## Hf2ZrCN2 in No. 44, +2% biaxial strain parallel to (001)
LDA results
average volume per atom: 12 Å³/atom

## Mn2IrPd in P4/mmm
PBE results
average volume per atom: 14 Å³/atom

## low cristobalite (SiO2), under uniaxial strain of +2% in the [001] direction
LDA results
average volume per atom: 13 Å³/atom
measured: unstrained SiO2 (P41212): volume = 14.27 Å³/atom (296 K, diffraction)

## ordered CdSe0.2Te0.8 in No. 139, P = 3 GPa
CHGNet 0.3.0 (machine-learned potential) results
average volume per atom: 27 Å³/atom

## Cd3BN3 in No. 123, under uniaxial strain of +1% in the [100] direction
SevenNet-l3i5 (machine-learned potential) results
average volume per atom: 14 Å³/atom

## PbSiGe6 in Amm2, +0.8% uniaxial strain along [010]
PBEsol+D3 results
average volume per atom: 24 Å³/atom

## hydrophilite (CaCl2)
optB88-vdW results
average volume per atom: 28 Å³/atom
measured: volume = 28.09 Å³/atom (diffraction)

## Ag5CuSn2 in No. 6
PET-MAD-S 1.6 (machine-learned potential) results
average volume per atom: 18 Å³/atom

## ZnSCl in No. 11
PBE+D3(BJ) results
average volume per atom: 19 Å³/atom

## FeAl in Pm-3m, at 7.5 GPa
CHGNet 0.3.0 (machine-learned potential) results
average volume per atom: 11 Å³/atom
measured: FeAl (Pm-3m) at ambient pressure: volume = 12.32 Å³/atom (diffraction)

## W4S3Se5 in Cm, Cm order with 50% unlike pairs
r2SCAN+D3(BJ) results
average volume per atom: 20 Å³/atom

## Ag2PbGeS4 in No. 12
PBEsol results
average volume per atom: 20 Å³/atom